Simulation summary

TiSi2C3 (P63mc)
functional: PBEsol
single-crystal elastic constant C13: 92.28 GPa
single-crystal elastic constant C33: 418.9 GPa
single-crystal elastic constant C44: 38.84 GPa
Poisson's ratio (Hill): 0.312
vL (polycrystal): 9.486 km/s
S-wave velocity of the polycrystalline material: 4.955 km/s

LiLaAg2 (P4/mmm, No. 123)
functional: PW91
single-crystal elastic constant C13: 38.24 GPa
single-crystal elastic constant C33: 49.91 GPa
single-crystal elastic constant C44: 25.22 GPa
Poisson's ratio (Hill): 0.326
vL (polycrystal): 3.289 km/s
S-wave velocity of the polycrystalline material: 1.673 km/s

bct Sn (I4/mmm)
functional: PBEsol
single-crystal elastic constant C13: 53.51 GPa
single-crystal elastic constant C33: 74.05 GPa
single-crystal elastic constant C44: 15.05 GPa
Poisson's ratio (Hill): 0.394
vL (polycrystal): 3.104 km/s
S-wave velocity of the polycrystalline material: 1.297 km/s
observed: Sn (I41/amd): longitudinal speed of sound = 3.32 km/s (298 K), transverse speed of sound = 1670 m/s (298 K, rolled); Sn (tetragonal, I41/amd): Poisson's ratio = 0.33 (298 K)

Ag2Cl (P-3m1)
functional: PBE
single-crystal elastic constant C13: 49.51 GPa
single-crystal elastic constant C33: 127.2 GPa
single-crystal elastic constant C44: 10.46 GPa
Poisson's ratio (Hill): 0.392
vL (polycrystal): 3.155 km/s
S-wave velocity of the polycrystalline material: 1.331 km/s

Ga6PN5 (P31m, No. 157)
functional: PBEsol
single-crystal elastic constant C13: 79.99 GPa
single-crystal elastic constant C33: 334.0 GPa
single-crystal elastic constant C44: 76.67 GPa
Poisson's ratio (Hill): 0.263
Vickers hardness predicted by an empirical model: 13.71 GPa
vL (polycrystal): 7.029 km/s

ordered Sn0.2Si0.8C (R3m, No. 160)
functional: PBE
single-crystal elastic constant C13: 55.74 GPa
single-crystal elastic constant C33: 471.9 GPa
single-crystal elastic constant C44: 125.3 GPa

cupric oxide (P63mc, No. 186)
functional: PBEsol
single-crystal elastic constant C13: 143.8 GPa
single-crystal elastic constant C33: 279.2 GPa
single-crystal elastic constant C44: 18.36 GPa
Poisson's ratio (Hill): 0.437
vL (polycrystal): 5.432 km/s
S-wave velocity of the polycrystalline material: 1.818 km/s
observed: CuO (C2/c): Poisson's ratio = 0.31 (polycrystal, measured elastic data extrapolated to full density)

SrIn2 (P6/mmm, No. 191)
functional: LDA
remark: doubtful: it relaxed to a cell whose proportions differ from the given one's by over 8%
single-crystal elastic constant C13: 29.36 GPa
single-crystal elastic constant C33: 36.28 GPa
single-crystal elastic constant C44: 33.62 GPa
Poisson's ratio (Hill): 0.234
vL (polycrystal): 3.434 km/s
S-wave velocity of the polycrystalline material: 2.023 km/s